Computed values

Compound; Symmetry; System; Method; Remark; Result; expt.
Ba5In2Sn; Fmmm; substitutional antimony on the tin site (Sb_Sn), on 1 of 4 sublattice sites; r²SCAN; -; substitution energy -1.20 eV; -
SiTiZr; -; slab cut parallel to the (001) plane, ~7 Å thick, indexed on the ordered crystal's axes, outermost Zr replaced by V; MS-PBEl; doubtful; "DOS near EF (about ±0.2 eV) 0.701 states/eV per atom; spin polarisation in the vicinity of the Fermi level -13.59 %; maximum local spin moment 1.331 μB"; -
BiCs4Cu2Sb; Amm2; neutral antimony-on-bismuth antisite (Sb_Bi), 32-atom supercell, referenced to the pure elements; GGA-PBEsol; -; energy of formation -0.31 eV; -
(10-11)-oriented Co8V5 surface; R-3m; film thickness 3.9 Å; GGA-PBEsol; -; specific surface energy 3.11 J/m²; -
(110)-oriented AuGaSr4 surface; P4/mmm; film thickness 10.9 Å; SOGGA; -; vacuum work function 2.64 eV; -
In3Ir2Mg3Pd; -; slab cut parallel to the (10-10) plane, ~13 Å thick, indexed on the ordered crystal's axes, outermost In replaced by Hg; HSE06; -; calculated Eg 0.00 eV; -
CS5Y5; C2/m; -; LDA; -; volume 20.6 Å³/atom; -
(10-10)-oriented Y2Zn3Zr surface; P-3m1; film thickness 4.2 Å; HISS; -; vacuum work function 3.11 eV; -
(11-20)-oriented CN3Nb3Zr surface; P3m1; film thickness 4.6 Å; r2SCAN+SOC; -; DOS near EF (about ±0.2 eV) 0.576 states/eV per atom; -
(001)-oriented B12Np surface; Fm-3m; film thickness 7.4 Å; PBEsol+SOC; doubtful; specific surface energy 4.15 J/m²; -
NiYZn4; P-6m2; -; GGA-PBEsol; -; DOS near EF (about ±0.4 eV) 0.531 states/eV per atom; -
MoS3TeTi; P3m1; substitutional bismuth on the molybdenum site (Bi_Mo) (next to 6 S), on 1 of 6 sublattice sites; OFR2; -; DOS near EF (about ±0.4 eV) 0.453 states/eV per atom; -
CrHf2N6Zr3; P-3m1; substitutional molybdenum on the hafnium site (Mo_Hf), on 1 of 6 sublattice sites; r2SCAN+rVV10; doubtful; net μ_spin per cell 7.433 μB; -
NdRu2Si2; I4/mmm; -; LDA+U+SOC; -; "DOS near EF (about ±0.4 eV) 0.508 states/eV per atom; maximum local spin moment 2.812 μB; magnitude of the largest atomic orbital magnetic moment 4.142 μB"; ordered moment 3.23 μB (for Nd, amplitude of sine-wave modulation, below 26 K, neutron diffraction)
AlCInSc2; P4/mmm; substitutional zinc on the indium site (Zn_In), 25% Zn doping; HSE06; -; DOS near EF (about ±0.4 eV) 0.234 states/eV per atom; -
LaSe2; P21/c; (001) surface, 16.8 Å film; HLE17; -; calculated Eg 0.98 eV; LaSe2 (P21/c): band gap 1.06 eV (film, optical transmission)